formula  space group  case  method  remark  result  lab value
CaDy<sub>16</sub>HfSe<sub>7</sub>S<sub>20</sub>  #8  -  r2SCAN  -  E<sub>form</sub> -2.28 eV/atom  -
Ca3In2Si3O12  Ia-3d  -  r2SCAN  -  shear modulus G 71 GPa; modulus of elasticity in tension 183 GPa  -
YBi15O24  Pm  (001) surface  r2SCAN  -  specific surface energy 0.40 J/m^2  -
OsIr<sub>2</sub>Al<sub>2</sub>Ge<sub>5</sub>  #139  -  r2SCAN  -  E<sub>form</sub> -0.31 eV/atom  -
ZnB12C2 (001)  Imma  -  r2SCAN  may be polar  specific surface energy 2.40 J/m^2  -
Sn<sub>2</sub>GeRuS<sub>4</sub>  #1  temperature: 300  Boltzmann equation in PET-MAD, on a structure that the potential relaxed and DFT didn't  -  ratio of coherences' conductivity κ<sub>C</sub> to total lattice thermal conductivity at 300 K (Boltzmann equation, machine-learned force field) 1.00 %; fraction of the scattering of heat-carrying phonons arising from four-phonon (4ph) processes at 300 K in a Boltzmann transport calculation with a machine learning interatomic potential (MLIP) 3.0 %; mean free path above which phonons carry half of the heat at 300 K (Boltzmann transport, machine-learned potential) 112.1 nm; κ<sub>L</sub> along a at 300 K (MLIP, BTE) 9.78 W/mK; κ<sub>ph</sub>,b (300 K, MLIP + BTE) 8.05 W/mK; lattice thermal conductivity κ<sub>L</sub> in the c direction at 300 K from the phonon BTE with a machine learning interatomic potential 9.18 W/mK  -
tungsten sulfoselenide  #164  -  r2SCAN+D4  -  vdW-corrected r2SCAN phonon thermal conductivity κ<sub>ph</sub> in the direction of best heat conduction at 300 K 81.6 W/mK  -
reidite (zirconium silicate)  -  -  HSE06  -  average volume per atom 9.8 A^3/atom  volume 9.81 Å³/atom (diffraction)
ScSbO<sub>3</sub>  #160  -  r2SCAN+rVV10  -  mass per unit volume 4.90 g/cm^3; atomization energy per atom 5.72 eV/atom  -
BaCaSn<sub>2</sub>Te<sub>2</sub>O<sub>12</sub>  #4  -  r2SCAN  -  lattice thermal conductivity along the most conductive direction at 300 K (BTE, r2SCAN) 5.68 W/mK  -
AlSiCN  #31  -  r2SCAN  -  average volume per atom 10.4 A^3/atom  -
Ac<sub>4</sub>SbS<sub>3</sub>  #139  -  r2SCAN  -  lowest plasma energy E<sub>p</sub> over electric-field directions 4.77 eV; median-to-maximum ratio of the plasma frequencies along the three principal axes 1; solar absorption efficiency of a flat surface 47 %; daylight transmittance at a film thickness of 200 nm 6 %; −ε′/ε″ (555 nm) 0.00; reflectance at 555 nm 10 %  -
Ra<sub>2</sub>ZrSi<sub>2</sub>O<sub>8</sub>  #147  -  r2SCAN  -  calculated energy band gap 4.54 eV  -
Ti<sub>5</sub>Ta<sub>3</sub>N<sub>9</sub>  #1  -  r2SCAN  -  hyperbolic bandwidth 0.00 eV; CIELAB chroma C*<sub>ab</sub> 32; L* 83; a* (+ red, − green) -2; yellowness (b*) 32; lowest plasma energy E<sub>p</sub> over electric-field directions 4.01 eV  -
Bi8SiF6  P1  -  HSEsol  -  average volume per atom 24.5 A^3/atom  -
Ti<sub>2</sub>Mo<sub>2</sub>In  #139  -  linear response in r2SCAN  -  electron-phonon coupling parameter λ<sub>el</sub>-ph 0.42  -
Li4RhAu6Ge6  Im-3m  -  PBEsol  -  average volume per atom 16.5 A^3/atom  -
LuS2  P4/nmm  (100) surface  r2SCAN+rVV10  -  E<sub>vac</sub> − E<sub>VBM</sub> 5.59 eV  -
BeMo<sub>2</sub>O<sub>4</sub>  #227  -  r2SCAN+U  -  highest magnetic moment on any atom 1.81 Bohr magnetons; saturation magnetic polarisation J<sub>s</sub> 0.92 T  -
PbSnGe<sub>2</sub>Te<sub>4</sub>(11-2)  #8  -  r2SCAN+rVV10  -  specific surface energy 0.40 J/m^2  -
KBeInSiS<sub>4</sub>  #5  -  r2SCAN  -  E<sub>form</sub> -0.98 eV/atom  -
FeCo<sub>6</sub>Cu  #225  -  r2SCAN  -  E<sub>form</sub> 0.06 eV/atom  -
RuBe3  Pnma  -  r2SCAN with the gap of HSE06, with independent particles  -  k<sub>film</sub>(193 nm) 2.28; film refractive index at 193 nm 1.90; film thickness required to reach an optical density of 3 at 193 nm 46 nm  -
SrSi<sub>4</sub>O<sub>9</sub>  #188  temperature: 300  r2SCAN  -  phonon thermal conductivity along the c axis at 300 K from r2SCAN Boltzmann transport calculations 6.31 W/mK  -
KNbSe<sub>2</sub>  #11  -  r2SCAN+rVV10  -  shear modulus G 34 GPa; modulus of elasticity in tension 86 GPa  -
ZnSc9N10  R3m  -  r2SCAN  -  E<sub>form</sub> -1.89 eV/atom  -
Y<sub>3</sub>S<sub>4</sub>  #220  -  r2SCAN+rVV10  -  net magnetic moment μ 0.00 Bohr magnetons per atom  -
Cs<sub>4</sub>KSiBiAs<sub>2</sub>  #11  temperature: 300  Boltzmann equation in the hybrid HSE06  -  mean phonon thermal conductivity at 300 K from Boltzmann transport with the HSE06 hybrid functional 0.20 W/mK; lowest principal lattice thermal conductivity (LTC) at 300 K from an HSE06 phonon BTE calculation 0.14 W/mK; ratio of maximum to minimum directional lattice thermal conductivity at 300 K from the Boltzmann transport equation with HSE06 1.86; average phonon linewidth as a percentage of frequency at 300 K from a BTE calculation at the HSE06 level 6.70 %; coherence (tunnelling) conductivity normalised to total κ<sub>L</sub> at 300 K (HSE06 + BTE) 42.76 %  -
Ca<sub>8</sub>Mg<sub>2</sub>NiPt  #44  wavelength: 633, thickness: 10  r2SCAN  -  yellowness (b*) 7; CIELAB chroma C*<sub>ab</sub> 7; solar absorption efficiency of a flat surface 30 %; daylight transmittance at a film thickness of 10 nm 47 %; hyperbolic bandwidth 0.00 eV; reflectance contrast between polarisations at 633 nm 1 points  -
NaTlCl2  R-3m  -  r2SCAN+rVV10  -  E<sub>form</sub> -1.65 eV/atom  -
GeVO<sub>4</sub>  #109  -  r2SCAN+U  without scattering by spins  r2SCAN+U phonon thermal conductivity in the a direction at 300 K from Boltzmann transport theory 17.19 W/mK; κ<sub>lat</sub>,b (300 K, BTE, r²SCAN+U) 17.19 W/mK; phonon thermal conductivity in the c direction at 300 K from the BTE with r2SCAN+U force constants 22.06 W/mK; largest eigenvalue of κ<sub>lat</sub> (r2SCAN+U, phonon BTE, T = 300 K) 22.06 W/mK; average lattice thermal conductivity of the isotopically pure crystal at 300 K (BTE, r2SCAN+U) 19.06 W/mK  -
NiAs-type nickel(II) telluride  -  -  r2SCAN+rVV10  -  median-to-maximum ratio of the plasma frequencies along the three principal axes 0.81; solar absorption efficiency of a flat surface 31 %; −ε′/ε″ (350 nm) 0.00; reflectance at 350 nm 40 %; reflectance contrast between polarisations at 350 nm 1 points  -